Sb2Te3 (R-3m): calculated and measured properties

Lattice thermal conductivity at 300 K. Calculations give 2.04 W/(m K) with Boltzmann equation in the hybrid HSE06+D3, by the Boltzmann equation in HSE06 and 1.6 W/(m K) with Boltzmann equation in r2SCAN+rVV10. Experiment gives 1.63 W/(m K) (thermal conductivity, 300 K, p-type), 0.04 W/(cm K), or 4 W/(m K) (thermal conductivity, 300 K), 2.4 W/(m K) (thermal conductivity, tetradymite, 298 K) and 4.2 W/(m K) (thermal conductivity, p-type, total).

Transverse speed of sound. Calculations give 2.113 km/s with LDA, 1.597 km/s with SevenNet-l3i5+D3(BJ) (machine-learned potential) and 1.977 km/s with PBE+D3(BJ). Measurements give 1.75 km/s (polycrystal, 300 K, resonant ultrasound).

Longitudinal speed of sound. Calculations give 3.062 km/s with SevenNet-l3i5+D3(BJ) (machine-learned potential), 3.375 km/s with PBE+D3(BJ) and 3.698 km/s with LDA. In the lab it is 2900 m/s, or 2.9 km/s (bulk reference value) and 2.95 km/s (polycrystal, 300 K, resonant ultrasound).